Calculated properties

ZrFeAs [Pnma]; PBE; largest spin moment on one atom: 0.550 μB
Cs4MnAs2Cl12 [R-3m]; PBEsol; largest spin moment on one atom: 4.309 μB
Sr2VCrO5 [Ima2]; r2SCAN; largest spin moment on one atom: 2.920 μB
AgCrS2 [C2/m], +2.4% biaxial strain in the (001) plane, other dimensions held; AM05; largest spin moment on one atom: 2.587 μB [measured: AgCrS2 (R3m): ordered moment = 2.66 μB (for Cr, at 1.5 K, by neutron diffraction, on a powder)]
CrMnFe2O6 [P21/m]; PBE+U; largest spin moment on one atom: 4.250 μB
TlCdVF6 [P42nm]; PBE+U; largest spin moment on one atom: 1.900 μB
NaTl2MnF6 [I4/mmm]; r2SCAN; largest spin moment on one atom: 3.730 μB
Cr4S3OBr4, two-dimensional (2D) nanosheet; PBEsol; largest spin moment on one atom: 2.776 μB